Calculated properties

We ran MS2 on BaMn2P2 (I4/mmm) and found that its atomic volume is 20.6 Å^3/atom. When it is measured, the volume is 21.29 Å³/atom (diffraction).
When A15 V3Ir (Pm-3n) is calculated with AM05, the atomic volume is 13.2 Å^3/atom. Experiment gives V3Ir (Pm-3n) a volume of 13.70 Å³/atom (diffraction).
We ran PBEsol on B2 RhAl and found that its atomic volume is 13.1 Å^3/atom.
We ran vdW-DF3-opt2 on orthorhombic PdS2 and found that its atomic volume is 18.9 Å^3/atom. Experiment gives it a volume of 18.99 Å³/atom (diffraction).
When alpha-Ta2C (P-3m1) is calculated with r²SCAN+rVV10, the atomic volume is 13.7 Å^3/atom. As measured, it has a volume of 13.77 Å³/atom (293 K, diffraction).
When columbite CoNb2O6 is calculated with r2SCAN, the atomic volume is 11.3 Å^3/atom. In experiments on it, the volume is 11.32 Å³/atom (diffraction).
We ran RPBE on Zn3As2 (P42/nmc) and found that its atomic volume is 22.0 Å^3/atom. Experimentally, it has a volume of 20.33 Å³/atom (diffraction).
When Cr2N (P-31m) is calculated with r²SCAN+rVV10, the atomic volume is 10.2 Å^3/atom. In experiments on it, the volume is 9.97 Å³/atom (diffraction).
When skutterudite CeFe4P12 is calculated with LDA, the atomic volume is 13.2 Å^3/atom.
When alpha-FeP4 (P21/c) is calculated with HSEsol, the atomic volume is 13.9 Å^3/atom. As measured, FeP4 (C2221) has a volume of 14.13 Å³/atom (diffraction).
When Nb (Im-3m) is calculated with SCAN, the atomic volume is 17.9 Å^3/atom. As measured, it has a volume of 18.07 Å³/atom (diffraction).
When C49 ZrSi2 is calculated with r2SCAN, the atomic volume is 16.7 Å^3/atom. In experiments on it, the volume is 16.79 Å³/atom (diffraction).
We ran BEEF-vdW on P2Se5 (P21/c) and found that its atomic volume is 33.1 Å^3/atom. Measurements on it find a volume of 26.97 Å³/atom (295 K, diffraction).
We ran PBE0 on delta-TiH2 (Fm-3m) and found that its atomic volume is 7.0 Å^3/atom. Experimentally, it has a volume of 7.42 Å³/atom (diffraction).
When Ba2GdInTe5 (Cmc21) is calculated with r²SCAN+rVV10, the atomic volume is 36.4 Å^3/atom. In experiments on it, the volume is 35.32 Å³/atom (153 K, diffraction).
When vacancy-ordered double perovskite Cs2TeBr6 (Fm-3m) is calculated with r²SCAN+D3, the atomic volume is 36.3 Å^3/atom. As measured, it has a volume of 35.85 Å³/atom (diffraction).